Laves phase CsBi$_{2}$ [Fd-3m] | r2SCAN+rVV10 | V/N: 38.2 Å3/atom
Ag$_{2}$PdSnO$_{4}$ [I-4m2] | AM05 | V/N: 12.8 Å3/atom
ordered Na$_{0.5}$K$_{0.5}$NbO$_{3}$ [R3], at a pressure of 2 GPa | DFT (PBEsol) | V/N: 12.4 Å3/atom
wurtzstannite Ag$_{2}$ZnSnS$_{4}$ | r2SCAN+D3(BJ)-ATM | V/N: 22.7 Å3/atom
Ni [Fm-3m] | DFT-LDA | V/N: 10.0 Å3/atom; vs experimental value: volume 10.94 Å³/atom (diffraction)
Cu$_{2}$NiAl [Fm-3m], at a pressure of 6 GPa | DFT (PBEsol) | V/N: 11.3 Å3/atom
TiO$_{2}$ [P6$_{4}$22] | DFT (PBEsol) | V/N: 19.7 Å3/atom; vs experimental value: TiO2 (P42/mnm): volume 10.39 Å³/atom (diffraction)
SmLa [R-3m] | SevenNet-0 (machine-learned potential) | V/N: 35.6 Å3/atom
Pt$_{2}$NiCuAl$_{5}$ [P3m1], at a pressure of 1.5 GPa | PET-MAD-S 1.6 (machine-learned potential) | V/N: 16.2 Å3/atom
Cu3Au-type La$_{3}$In | DFT (PBEsol) | V/N: 30.6 Å3/atom; vs experimental value: volume 32.88 Å³/atom (diffraction)
Pd2CuAl [P-6m2], at 4 GPa | r2SCAN meta-GGA | V/N: 13.8 Å3/atom
SrBiNO$_{2}$ [I4/mcm], at a pressure of 2.5 GPa | DFT (PBEsol) | V/N: 14.4 Å3/atom
ordered Ga$_{0.25}$In$_{0.75}$As [Pmm2] | DFT (PBEsol) | V/N: 26.7 Å3/atom
InAl5N6 [P31m] | DFT (PBE) | V/N: 11.4 Å3/atom
Bi$_{3}$SbSeTe$_{5}$ [Pm] | PBE+D3(BJ) | V/N: 32.2 Å3/atom
FeB-type YPt [Pnma], -2.4% uniaxial strain along [001] | PET-MAD-S 1.6 (machine-learned potential) | V/N: 21.9 Å3/atom
ordered In$_{0.5}$Al$_{0.5}$BSb$_{2}$ [Cm], (001)-plane biaxial strain: -1% | PET-OMAD-S (machine-learned potential) | V/N: 23.9 Å3/atom
TiN | r2SCAN meta-GGA | V/N: 9.5 Å3/atom; vs experimental value: volume 9.51 Å³/atom (diffraction)
BiSb$_{3}$Te$_{6}$ [R3m], (0001)-plane biaxial strain: -0.5% | DFT-LDA | V/N: 31.3 Å3/atom
CoPdSi2 [P21/m] | DFT (PBE) | V/N: 13.3 Å3/atom
Mg2Cd2Zn3O7 [R3m], -2.4% biaxial strain in the (0001) plane | SevenNet-0 (machine-learned potential) | V/N: 13.2 Å3/atom
InGaAs2 [P3m1] | PET-MAD-S 1.6 (machine-learned potential) | V/N: 25.7 Å3/atom
Ag$_{2}$Bi [P6/mmm] | DFT (PBE) | V/N: 22.8 Å3/atom
CuAu-ordered Ga$_{0.5}$Al$_{0.5}$N | PBEsol+D3(BJ) | V/N: 10.8 Å3/atom